DFT results

| crystal | space group | system | theory | remark | result | expt. |
|---|---|---|---|---|---|---|
| ordered Zr$_{0.5}$Ti$_{1.5}$B | P1 | P1-type order, 41% pairs of dissimilar atoms | HSE06 | doubtful: it includes the strain energy of another functional's geometry | formation energy -0.53 eV atom⁻¹ | - |
| TiV2NiSi2 | R-3m | -3% biaxial strain in the (0001) plane | r²SCAN | - | strain perpendicular to the (0001) plane 3.208 % | - |
| VAu | R$\bar{3}$m | - | RPA@PBEsol | doubtful: it includes the strain energy of another functional's geometry | formation energy 0.12 eV atom⁻¹ | - |
| AuIn$_{2}$SnBi | P3m1 | - | SCAN+rVV10 | doubtful: it includes the strain energy of another functional's geometry | formation energy -0.09 eV atom⁻¹ | - |
| CoNiFe$_{6}$ | Cmmm | - | PET-OMat-S (machine-learned potential) | - | volume per atom 11.4 A^3/atom | - |
| CsNa$_{2}$TaSe$_{3}$O | Cm | at p = 2 GPa | HSE06 | - | volume per atom 26.9 A^3/atom | - |
| Ti2NbWC3 | Cm | - | TM | - | theoretical E$_{g}$ 0.00 eV | - |
| Cu$_{2}$GeSe$_{3}$ | Cmc2$_{1}$ | -1% (010) biaxial strain | r²SCAN | - | volume per atom 21.3 A^3/atom | unstrained Cu2GeSe3 (Cc): volume 21.48 Å³/atom (293 K, diffraction) |
| CaSnTeO6 | P312 | - | SG4 | - | volume per atom 13.5 A^3/atom | - |
| Li$_{3}$YAs$_{2}$ | P$\bar{3}$m1 | - | r²SCAN | - | mass density 4.116 g/cm3; average distance from each atom to its closest neighbor 2.624 angstrom; unit cell dimension a 4.222 angstrom; unit-cell parameter c 6.783 angstrom; avg. NN distance at the Y site (14 neighbors) 3.224 angstrom | - |
| Hf5C4N | Immm | - | HSE06 | - | theoretical E$_{g}$ 0.00 eV | - |
| CaZrPI | R3m | - | PBEsol | - | average v$_{F}$ 1.902 10⁵ m/s | - |
| rhombohedral WS$_{2}$ | - | +1.5% axial strain in the [1$\bar{1}$00] direction | HSE06+D3 | - | theoretical E$_{g}$^dir 2.314 eV; E$_{strain}$ 2.680 meV/atom; uniaxial stress (+ tensile, − compressive) 3.592 GPa | unstrained WS2 (3R, R3m): smallest direct gap 2.06 eV (77 K, A exciton transition energy, exciton binding not added) |
| ordered Si$_{4}$Sn$_{0.5}$Ge$_{2.5}$C | Fmm2 | under +2.25% shear between [100] and [010] | PBEsol | - | theoretical E$_{g}$ 0.00 eV | - |
| Mg2RuH6 | Fm-3m | at 6 GPa | HSE06 | - | CBM effective mass 0.69 m₀ | - |
| C$_{6}$H$_{3}$F$_{5}$O$_{3}$Se | P$\bar{1}$ | at p = 0.5 GPa | MACE-MPA-0+D3(BJ) (machine-learned potential) | without LO-TO splitting | highest phonon wavenumber at q = 0 (without LO–TO splitting) 3128 cm-1 | - |
| MnRh5Ag2 | I4/mmm | - | MACE-MPA-0 (machine-learned potential) | not the ground state | volume per atom 15.0 A^3/atom | - |
| GeBi2Se2Te2 | R-3m | - | mBEEF | - | formation energy 0.08 eV atom⁻¹ | - |
| KBaAs | F$\bar{4}$3m | using the KBaSb cell parameters | r²SCAN | doubtful | hole effective mass (harmonic mean over directions) 1.466 m₀ | - |
| Ge2BiSbTe5 | P1 | - | PET-MAD-S 1.6 (machine-learned potential) | - | volume per atom 32.9 A^3/atom | - |
| Ag$_{2}$HgSiSTe$_{3}$ | Cm | - | PET-MAD-S 1.6 (machine-learned potential) | - | Hill shear modulus 10.04 GPa; E$_{Hill}$ 26.88 GPa; Poisson's ratio (Voigt–Reuss–Hill average) 0.339; longitudinal wave velocity of the polycrystalline aggregate 2.604 km s⁻¹; polycrystalline transverse sound velocity 1.284 km s⁻¹; θ$_{D}$ from elastic constants 139.2 K | - |
| VCo | Pm$\bar{3}$m | under uniaxial strain of +3% in the [111] direction, other dimensions fixed | r²SCAN | - | uniaxial stress (+ tensile, − compressive) 9.980 GPa | - |
| Ba$_{3}$NaTa$_{4}$Ir$_{4}$ | I4mm | - | r²SCAN | - | mass density 10.05 g/cm3; average distance from each atom to its closest neighbor 2.883 angstrom; unit cell dimension a 6.389 angstrom; unit-cell parameter c 15.60 angstrom; avg. NN distance at the Na site (14 neighbors) 3.648 angstrom | - |
| RuCo3Cu | R3m | - | MS1 | - | total magnetic moment per atom 1.06 μ_B/atom | - |